DFT results

According to r2SCAN+rVV10, Ba4Pd (C2/c) has a mean atomic volume of 53.5 Å3/atom. At the r2SCAN level, La₄Sn₅Si₂ (P2/m) shows a mean atomic volume of 28.1 Å3/atom. According to r2SCAN+rVV10, Fr8CmO6 (P-1) has a mean atomic volume of 29.8 Å3/atom. At the r2SCAN level, MgAg₂Zn₆ (Immm) shows a mean atomic volume of 15.9 Å3/atom. According to r2SCAN, ScRuPtAl (F-43m) has a mean atomic volume of 15.1 Å3/atom. According to r2SCAN+U, barium cuprate (P3₁21) has a mean atomic volume of 16.5 Å3/atom. At the r2SCAN level, CoHf₆N₄ (Cmcm) shows a mean atomic volume of 13.3 Å3/atom. At the r2SCAN level, Ba3AgZn3 (C2/m) shows a mean atomic volume of 32.6 Å3/atom. According to r2SCAN, TiCrMnIr (F-43m) has a mean atomic volume of 14.3 Å3/atom. According to r2SCAN+U+rVV10, LiFe₂I₆ (C2/c) has a mean atomic volume of 38.3 Å3/atom. At the r2SCAN+rVV10 level, La₆SnTe₅ (C2/m) shows a mean atomic volume of 34.1 Å3/atom. Experiment gives C4H10K2O12P4Zn2 (P-1) a volume of 11.18 Å³/atom (293 K, diffraction). According to r2SCAN+rVV10, C₄H₁₀K₂O₁₂P₄Zn₂ (P1̄) has a mean atomic volume of 10.9 Å3/atom. According to r2SCAN+rVV10, Sr₃RhBi (C2/m) has a mean atomic volume of 35.5 Å3/atom. According to r2SCAN, Na3Mg2NpO6 (C2/m) has a mean atomic volume of 11.8 Å3/atom. According to r2SCAN, PtSbS (Pca2₁) has a mean atomic volume of 20.9 Å3/atom. According to r2SCAN+U, BaSrNiO₄ (I4mm) has a mean atomic volume of 13.9 Å3/atom. At the r2SCAN level, EuBi2O4At (P4/mmm) shows a mean atomic volume of 19.4 Å3/atom. At the r2SCAN+U level, Mn2Fe3Sn(PO4)6 (P1) shows a mean atomic volume of 12.3 Å3/atom. At the r2SCAN+rVV10 level, La₆AsSe₃S₂ (C2/m) shows a mean atomic volume of 27.4 Å3/atom. According to r2SCAN, Sc₃Zn₃Al (Imm2) has a mean atomic volume of 18.6 Å3/atom. According to r2SCAN+U+rVV10, Hg₃VO₂F₆ (C2/m) has a mean atomic volume of 14.0 Å3/atom. When Eu2AuGe3 (Fmmm) is measured, the volume is 23.89 Å³/atom (293 K, diffraction). According to r2SCAN, Eu₂AuGe₃ (Fmmm) has a mean atomic volume of 23.6 Å3/atom. In the lab, U3O8 (C222) shows a volume of 15.08 Å³/atom (diffraction). At the r2SCAN+U level, triuranium octoxide (Ama2) shows a mean atomic volume of 15.3 Å3/atom. Experimentally, Cu2FeSnS4 (I-42m) has a volume of 19.91 Å³/atom (diffraction). At the r2SCAN level, CFTS (I4̄2m) shows a mean atomic volume of 19.7 Å3/atom. According to r2SCAN+rVV10, Sr₁₁P₁₀ (Immm) has a mean atomic volume of 26.4 Å3/atom. At the r2SCAN level, La₂Ni₄Sb₃As (P4̄m2) shows a mean atomic volume of 19.5 Å3/atom. At the r2SCAN level, Mn₂Zr₃S₈ (C2/m) shows a mean atomic volume of 21.8 Å3/atom. According to r2SCAN, Zr₅GaSi₃ (P6₃/mcm) has a mean atomic volume of 18.5 Å3/atom. According to r2SCAN, Na2Hg3S4 (Pbca) has a mean atomic volume of 24.0 Å3/atom. According to r2SCAN, Ta₄Nb₂W₅ (P1̄) has a mean atomic volume of 16.9 Å3/atom. At the r2SCAN level, LiNd₆O₄(BO₃)₃F₂ (C2/c) shows a mean atomic volume of 13.2 Å3/atom. According to r2SCAN, La₃NpO₄Cl₄ (P4mm) has a mean atomic volume of 19.4 Å3/atom.